L11 CoPt (R-3m) was studied in DFT-PBE, where its ΔH_f equals -0.03 eV atom⁻¹. Experimentally, CoPt (P4/mmm) has a formation enthalpy of -26.8 kJ/mol (ordered).
L12 Pt3Fe (Pm-3m) was studied in SevenNet-0 (machine-learned potential) (remark: not the ground state), where its average volume per atom equals 14.6 Å3/atom. In experiments on Pt3Fe (Pm-3m), the volume is 14.42 Å³/atom (diffraction).
Nb4N5 (I4/m) (biaxially strained by -4.5% in the (100) plane) was studied in revTPSS, where its electronic density of states near the Fermi level (within about 0.2 eV) equals 0.247 states/eV per atom.
Within DFT-PBEsol, CoFe (Pm-3m) is found to have an average volume per atom of 10.9 Å3/atom. Experimentally, it has a volume of 11.66 Å³/atom (diffraction).
beta-trisilicon tetranitride (starting from the P63/m structure) was studied in DFT-PBE, where its energy difference ΔE with respect to the P31c phase equals -0.02 meV/atom.
Within SCAN, Li6SbBi (R-3m) (biaxially strained by +1% in the (0001) plane) is found to have an average electron effective mass of 0.33 m₀.
Within DFT-PBEsol, WTi3Si4 (Pmm2) is found to have a ΔH_f of -0.47 eV atom⁻¹.
Within PBE+D3(BJ), PbMnI4 (R-3m) is found to have a ΔH_f of -0.83 eV atom⁻¹.
ordered Cd0.6Zn0.4S (I4/mmm) was studied in DFT (LDA) (remark: doubtful), where its electronic density of states near the Fermi level (within about 0.2 eV) equals 0.106 states/eV per atom.
Ni9Al3C (P4/mmm) (at 3 GPa) was studied in DFT-PBEsol, where its electronic density of states near the Fermi level (within about 0.4 eV) equals 0.615 states/eV per atom.
ZrTi3Si4 (Pmmm) was studied in DFT-PBEsol, where its electronic density of states near the Fermi level (within about 0.2 eV) equals 0.534 states/eV per atom.
calcium digermanide (Cmmm) was studied in DFT-PBE, where its electronic density of states near the Fermi level (within about 0.2 eV) equals 0.419 states/eV per atom and its energy difference ΔE with respect to the R-3m phase equals 98.83 meV/atom.
In6WO12 (R-3) (-1.5% biaxial strain in the (0001) plane) was studied in DFT-PBEsol, where its calculated lowest direct band-gap energy E_dir equals 2.192 eV.
Within DFT-PBEsol, Pb2SnTiO6 (P4mm) (remark: without LO-TO splitting) is found to have a highest-frequency Γ mode without LO–TO splitting of 730 cm-1.
Within DFT-PBEsol, In3PAs2 (I-4m2) is found to have a lowest q = 0 optical phonon frequency ν_opt (minus sign if imaginary) of 48.46 cm-1.
Li7ZrO6 (R3) was studied in DFT-PBEsol, where its average volume per atom equals 9.6 Å3/atom.
SnZnO2 (P4mm) was studied in PBE+D3(BJ), where its calculated bandgap equals 1.49 eV.
Within DFT-r2SCAN, ordered InP0.5Sb0.5 (P-4m2) is found to have a VRH shear modulus G of 26.43 GPa, a VRH-averaged elastic modulus E of 68.06 GPa, an elastic constant C11 of 94.87 GPa, an elastic constant C12 of 23.82 GPa, an elastic constant C13 of 41.15 GPa and an elastic constant C33 of 77.99 GPa.
Zr2Rh4AlSb (R-3m) (biaxially strained by -2% in the (0001) plane) was studied in DFT-r2SCAN, where its average volume per atom equals 16.3 Å3/atom.
Within MACE-MPA-0 (machine-learned potential), SnGe2O6 (C222) is found to have an average volume per atom of 18.7 Å3/atom.
Mo3Os (Pm-3n) (with the lattice vectors of Nb3Os) was studied in TPSS, where its electronic density of states near the Fermi level (within about 0.2 eV) equals 1.211 states/eV per atom.
Within DFT-PBEsol, L11 NiCu (R-3m) is found to have a ΔH_f of 0.01 eV atom⁻¹.
ZnMn2Se4 (Fd-3m) (biaxially strained by -1.5% in the (001) plane) was studied in DFT-PBEsol, where its electronic density of states near the Fermi level (within about 0.4 eV) equals 0.567 states/eV per atom, its electron spin polarization in an energy window around E_F equals 13.69 %, its maximum local spin moment equals 3.493 μB, its energy difference ΔE with respect to the unstrained lattice equals 1.350 meV/atom and its average in-plane normal stress (+ tensile, − compressive) equals -0.821 GPa.
Within DFT-r2SCAN, Li2Ge5 (P4/mbm) is found to have an average volume per atom of 16.5 Å3/atom.
Within DFT-PBE, Ga2PAs (Pmc21) (+1.2% uniaxial strain along [010]) is found to have a unit cell dimension a of 3.953 Å, a b of 6.947 Å, a unit-cell parameter c of 6.520 Å, a density ρ of 4.551 g/cm3, an average distance from each atom to its closest neighbor of 2.417 Å and a shortest center-to-vertex distance in the Ga coordination polyhedron of 2.397 Å.
InAlO3 (R3c) (biaxially strained by +1.5% in the (0001) plane) was studied in DFT-PBE, where its average volume per atom equals 10.8 Å3/atom.
Within PBE+D3, As2SeTe2 (R-3m) (remark: doubtful: it includes the strain energy of another functional's geometry) is found to have a ΔH_f of -0.06 eV atom⁻¹.
Eu2Cu3P2As2 (Ibam) was studied in PBE+U, where its average volume per atom equals 19.5 Å3/atom.
Within MACE-MPA-0 (machine-learned potential), Hf3InN4 (Pm-3m) is found to have a polycrystalline P-wave velocity of 5.733 km s⁻¹, a transverse wave speed c_T in a polycrystalline solid of 2.915 km s⁻¹ and a Debye temperature derived from elastic moduli of 425.5 K.
A 2D sheet of InBCO was studied in GLLB-SC, where its calculated bandgap equals 1.89 eV.
Within DFT-PBEsol, A15 vanadium-gallium (Pm-3n) is found to have an average volume per atom of 13.3 Å3/atom.
Within DFT-PBEsol, Sn2AlTaO6 (P4/mmm) is found to have a direction-averaged hole mass m_h (harmonic mean) of 0.348 m₀.